First-principles data

[PET-OMat-S+D3(BJ) (machine-learned potential)] Bi3 Sb1 Se1 Te5 (space group R3m): volume per atom = 33 Å^3/atom
[Stillinger-Weber (force field)] Hg3 Te7 Zn4 (space group R3m), R3m order with 43% unlike pairs: volume per atom = 31 Å^3/atom
[GGA-PBEsol] O8 Si3 Ti1 (space group P2/m): volume per atom = 8 Å^3/atom
[GGA-PBEsol] KMnSb (space group P4/nmm): volume per atom = 28 Å^3/atom [expt.: volume 29.00 Å³/atom (diffraction)]
[HSE06] Al2 Be8 Co1 Ir1 (space group P-4m2), at 1.5 GPa: volume per atom = 9 Å^3/atom
[PET-OMAD-S (machine-learned potential)] Ru6CuRhAl16 (space group C2/m): volume per atom = 14 Å^3/atom
[GGA-PBEsol] Br1 Cl5 Cr1 Cs2 K1 (space group I4mm): volume per atom = 30 Å^3/atom
[r²SCAN] Ag3 La2 Pt3 (space group Amm2), +1.2% biaxial strain in the (001) plane: volume per atom = 22 Å^3/atom
[PET-MAD-S 1.6 (machine-learned potential)] Ge1 Si5 V3 (space group C2): volume per atom = 13 Å^3/atom
[MACE-MPA-0 (machine-learned potential)] Cu1 Ru2 Zr3 (space group P4/mmm): volume per atom = 18 Å^3/atom
[GGA-PBEsol] GeSiCSn (space group I212121), -1% uniaxial strain along [010]: volume per atom = 18 Å^3/atom
[PET-OMat-S (machine-learned potential)] Sc2Al3SiGe (space group P-1), +3% biaxial strain in the (001) plane: volume per atom = 18 Å^3/atom
[r²SCAN] Cu1 In1 S1 (space group R-3m): volume per atom = 22 Å^3/atom
[GGA-PBEsol] wurtzite MgSe (space group P63mc): volume per atom = 26 Å^3/atom
[MS1] layered perovskite Sr2RuO4, at 15 GPa: volume per atom = 13 Å^3/atom [expt.: Sr2RuO4 (I4/mmm) at ambient pressure: volume 13.64 Å³/atom (diffraction)]
[BLYP] Te (space group P3_121): volume per atom = 41 Å^3/atom [expt.: volume 33.77 Å³/atom (diffraction)]
[EAM (force field)] Al1 Co3 Mo2 (space group P6_3/mmc): volume per atom = 14 Å^3/atom
[Stillinger-Weber (force field)] Cd2Hg2SeTe3 (space group Fmm2): volume per atom = 32 Å^3/atom
[GGA-PBEsol] MnCo3 (space group P63/mmc), +2% biaxial strain in the (0001) plane: volume per atom = 10 Å^3/atom
[r²SCAN] As1 K1 La1 (space group Imm2): volume per atom = 32 Å^3/atom
[r²SCAN] Ta12 Ti1 W2 Zr1 (space group Fm-3), +2% uniaxial strain along [110]: volume per atom = 18 Å^3/atom
[LDA] Hf1 Mo1 S2 Te2 (space group P-6m2): volume per atom = 22 Å^3/atom
[rev-vdW-DF2] Bi4 O12 Sn3 (space group I4/mmm): volume per atom = 14 Å^3/atom
[EAM (force field)] CoAgAl5 (space group R3m) (remark: doubtful: it relaxed to a cell whose proportions differ from the given one's by over 8%): volume per atom = 16 Å^3/atom
[r²SCAN] Al5 As3 P2 (space group I-4m2), at 1 GPa: volume per atom = 22 Å^3/atom
[PET-OMAD-S (machine-learned potential)] B2 Ir2 Sr1 (space group Fddd), +1.5% biaxial strain in the (001) plane: volume per atom = 15 Å^3/atom [expt.: unstrained B2 Ir2 Sr1 (Fddd): volume 15.19 Å³/atom (diffraction)]
[GGA-PBEsol] Fe2 Mn1 Pd1 (space group Fm-3m), at 5 GPa (remark: doubtful): volume per atom = 12 Å^3/atom
[Stillinger-Weber (force field)] Cd1 Se4 Zn3 (space group Cm): volume per atom = 24 Å^3/atom
[OFR2] Ir1 Mo3 Rh4 (space group Cmm2): volume per atom = 14 Å^3/atom
[SCAN+rVV10] Cl6 Hg1 Mn1 (space group C2/m): volume per atom = 24 Å^3/atom
[LDA] Ir1 O4 Ru1 (space group Pmn2_1), +1.2% biaxial strain in the (001) plane: volume per atom = 10 Å^3/atom
[PET-MAD-S 1.6 (machine-learned potential)] As1 F5 Fr2 O1 (space group I4mm), -1.6% uniaxial strain along [110]: volume per atom = 21 Å^3/atom